First-principles data

| Compound | Symmetry | System | Functional | Remark | ω_max(Γ) [cm⁻¹] | measured |
|---|---|---|---|---|---|---|
| Sc8In | I4/mmm, tetragonal | - | r²SCAN | without LO-TO splitting | 212 | - |
| Ta4NiIr7 | C2/m, monoclinic | (001) plane strained biaxially by -2% | PBEsol | without LO-TO splitting | 224 | - |
| hexagonal close-packed Ni | - | +3% [1-100]/[11-20] shear strain | HSE12 | without LO-TO splitting | 251 | - |
| In2O3 | C2/m, monoclinic | - | PBEsol | without LO-TO splitting | 624 | In2O3 (Ia-3): highest zone-centre phonon = 636 cm⁻¹ (at 10 K, by Raman spectroscopy, on a single crystal) |
| NbPd2 | Immm, orthorhombic | - | r²SCAN | without LO-TO splitting | 195 | - |
| PdZn2 | Fm-3m, cubic | - | HSE06 | without LO-TO splitting | 174 | - |
| chalcopyrite CuInTe2 | - | - | PBEsol | without LO-TO splitting | 180 | - |
| BaAu2SiTe3Se | P1 | +0.8% uniaxial strain along [100] | r²SCAN | without LO-TO splitting | 383 | - |
| SrCaPd2O6 | Amm2, orthorhombic | - | SevenNet-l3i5+D3(BJ) (machine-learned potential) | without LO-TO splitting | 572 | - |
| MgPbHg2S4 | Cm, monoclinic | fixed MgCdHg2S4 cell | SevenNet-l3i5 (machine-learned potential) | without LO-TO splitting | 379 | - |
| NiCu2Sn2 | P-6m2, hexagonal | - | HSE12s | without LO-TO splitting | 232 | - |
| Zr2WSi6 | C222 | on the lattice of Ta2WSi6 | PBEsol | without LO-TO splitting | 449 | - |
| Pb3Hf2TiO9 | P3m1 | - | MACE-MPA-0 (machine-learned potential) | without LO-TO splitting | 763 | - |
| Mg3Rh2Cu | Cmmm, orthorhombic | - | PBEsol | without LO-TO splitting | 339 | - |
| Mg2Hf2Ti | I4/mmm, tetragonal | - | HSE06 | without LO-TO splitting | 238 | - |
| NbWIrCu | Pmm2, orthorhombic | - | PET-OMat-S (machine-learned potential) | without LO-TO splitting | 235 | - |
| HfTiVN3 | P3m1, trigonal | (0001) plane strained biaxially by +0.8% | PBEsol | without LO-TO splitting | 584 | - |
| Mg4MnSe2Te3 | Imm2 | - | PBEsol | not the ground state; without LO-TO splitting | 297 | - |
| HfPt2Au | I4/mmm, tetragonal | (001) plane strained biaxially by -0.5% | r²SCAN | without LO-TO splitting | 149 | - |
| HfZrTi2S8 | P3m1, trigonal | -1% axial strain in the [11-20] direction | rVV10 | without LO-TO splitting | 357 | - |
| ZrSn2GeO8 | I-4, tetragonal | - | r²SCAN | without LO-TO splitting | 754 | - |
| H6O2ICl | R3m | -3% biaxial strain in the (0001) plane | rVV10 | without LO-TO splitting | 2909 | - |
| SrHfPd2 | P4/mmm, tetragonal | - | PBEsol | without LO-TO splitting | 162 | - |
| MgCdZnSe3 | P63mc, hexagonal | - | PBEsol | without LO-TO splitting | 317 | - |